First-principles data

NiSnF$_{6}$ (R$\bar{3}$, no. 148)
functional: HSEsol
remark: without LO-TO splitting
highest zone-center phonon frequency: 646 cm-1

BaCdH2O2F2 (Pm)
functional: PBEsol+D3(BJ)
calculated band gap: 3.12 eV

TaZr$_{2}$TiN$_{4}$ (Pmm2, no. 25)
functional: PBEsol
density of states within about 0.2 eV of the Fermi level: 0.361 states/eV per atom
shear modulus (Hill average): 170.4 GPa
Young's modulus (Hill average): 428.6 GPa
Poisson's ratio (Hill average): 0.257
longitudinal speed of sound in a polycrystal: 7.636 km/s
transverse speed of sound in a polycrystal: 4.365 km/s

HfW$_{2}$ZrSi$_{4}$ (Pm, no. 6)
functional: r2SCAN
remark: doubtful
phonon-limited resistivity at 300 K: 53.6 μΩ cm

HfZrMoRh (P4mm, no. 99), external pressure of 9 GPa
functional: LDA
density of states within about 0.2 eV of the Fermi level: 0.803 states/eV per atom
mean Fermi velocity: 3.498 10⁵ m/s

Sc$_{2}$TiGa (P4/mmm, no. 123)
functional: SevenNet-l3i5 (machine-learned potential)
remark: without LO-TO splitting
highest zone-center phonon frequency: 220 cm-1

SnSi$_{2}$Ge$_{3}$ (P3m1, no. 156), (0001) biaxial strain, ε = -1.5%
functional: r2SCAN
energy relative to the unstrained cell: 6.080 meV/atom
mean in-plane stress, positive in tension: -2.651 GPa

SrZnAs (C2/m, no. 12)
functional: PBEsol
bulk modulus: 50 GPa

Hf$_{4}$NiZn (Cmmm, no. 65)
functional: PBEsol
elastic Debye temperature: 263.0 K

Hf5Cr (P4/mmm)
functional: r2SCAN+rVV10
net magnetic moment: 0.42 μB/atom

HgMg$_{3}$S$_{2}$Te$_{2}$ (P3m1, no. 156)
functional: PBEsol
mean electron effective mass: 0.12 m_e

CaZrPt$_{2}$Al (I$\bar{4}$m2, no. 119)
functional: PBEsol
resistivity times mean free path, ρλ (along c): 20.73 10⁻¹⁶ Ω m²

TiNi$_{4}$Pt (F$\bar{4}$3m, no. 216)
functional: SCAN+rVV10
formation energy: -0.44 eV/atom

La$_{7}$In (Fm$\bar{3}$m, no. 225), +3% [110] uniaxial strain
functional: r2SCAN
volume: 34.5 Å³/atom

MgNbCo2 (P4/mmm), on the lattice of MgNbPt2
functional: HSEsol
calculated band gap: 0.00 eV

BaAu$_{2}$SnSe$_{4}$ (I222, no. 23)
functional: r2SCAN
remark: without LO-TO splitting
highest zone-center phonon frequency: 231 cm-1

Ca$_{4}$MgTe$_{3}$S$_{2}$ (Imm2, no. 44)
functional: r2SCAN
formation energy: -1.89 eV/atom

InSb$_{3}$SSe$_{5}$ (Cm, no. 8)
functional: HISS+SOC
calculated band gap: 0.99 eV

Au2ZnGeS3Te (Cm)
functional: optPBE-vdW
volume: 24.6 Å³/atom

Cu$_{2}$HgSnSe$_{2}$Te$_{2}$ (Fmm2, no. 42)
functional: r2SCAN
longest distance from Cu to its first shell of neighbours: 2.561 Å

Ge$_{3}$Si$_{11}$ (R3m, no. 160)
functional: optPBE-vdW
hole mass (harmonic mean over directions): 0.199 m_e

Nb3Cu2 (I4/mmm)
functional: PBEsol
remark: without LO-TO splitting
highest zone-center phonon frequency: 254 cm-1

LaCu$_{4}$Ga (Cmmm, no. 65)
functional: HSE06
calculated band gap: 0.00 eV

Ta$_{6}$Ni$_{3}$Pt (Amm2, no. 38)
functional: EAM (force field)
volume: 15.6 Å³/atom

wurtzite ZnTe (P63mc), +1.5% uniaxial strain along [11-20]
functional: PET-OMat-S (machine-learned potential)
volume: 29.8 Å³/atom
experiment: unstrained ZnTe (P63mc): volume = 27.59 Å³/atom (diffraction)

CuHfO3 (R3c)
functional: mBEEF
density of states within about 0.4 eV of the Fermi level: 0.327 states/eV per atom
spin polarisation near the Fermi level: -97.95 %
largest spin moment on one atom: 0.644 μB

Sr$_{2}$AgSi (Amm2, no. 38)
functional: MACE-MPA-0 (machine-learned potential)
remark: doubtful: it relaxed to a cell whose proportions differ from the given one's by over 8%
bulk modulus: 34 GPa

Mg$_{2}$Si$_{2}$PSbAs$_{2}$ (C2, no. 5), (001) biaxial strain, ε = -1.5%
functional: r2SCAN
longest distance from P to its first shell of neighbours: 2.528 Å
strain normal to the (001) plane: 1.170 %

ZnAl$_{2}$O$_{4}$ spinel (Fd$\bar{3}$m, no. 227)
functional: r2SCAN
lowest optical phonon at the zone centre (negative if imaginary): 193.4 cm⁻¹
mean electronic relative permittivity: 3.223
long-wavelength refractive index (mean over directions): 1.795
birefringence (extraordinary less ordinary index): 0.000
experiment: refractive index = 1.805 (spinel, at 589 nm, artificial)

Cs$_{2}$GeCl$_{5}$Br (I4mm, no. 107)
functional: rMGGAC
calculated smallest direct gap: 2.554 eV

Sn2GeSiO8 (Imm2)
functional: r2SCAN
lowest optical phonon at the zone centre (negative if imaginary): 110.6 cm⁻¹

pyrite-type SiN$_{2}$, +1% [111] uniaxial strain
functional: HSE06
calculated smallest direct gap: 7.261 eV